DFT results

cubic BaN2 (Pa-3, #205), spin-restricted by GGA-PBE → atomic volume 20.3 Å³/atom [observed: BaN2 (C2/c): volume 18.39 Å³/atom (295 K, diffraction)]
tetragonal BaFe2O4 (I422, #97) by GGA-PBE → ΔHf -1.70 eV atom⁻¹
trigonal As2BTa2 (P-3m1, #164) by r²SCAN+rVV10 → atomic volume 17.2 Å³/atom
trigonal I3Sb by r²SCAN+D4 → ΔHf -0.37 eV atom⁻¹ [observed: formation enthalpy -98 kJ/mol (trigonal)]
trigonal AsHfPS2 (P3m1, #156) by r²SCAN+rVV10 → calculated band-gap energy 0.00 eV
tetragonal BaMgMnN2 (P4/nmm, #129) by r2SCAN meta-GGA → calculated band-gap energy 0.60 eV
NaNbN2 (R-3m) by r2SCAN meta-GGA → crystal density 5.02 g/cm³, cohesive energy Ec 5.26 eV atom⁻¹
monoclinic BO3Ti (C2/c, #15) by GGA-PBE → atomic volume 8.7 Å³/atom [observed: BO3Ti (R-3c): volume 9.42 Å³/atom (diffraction)]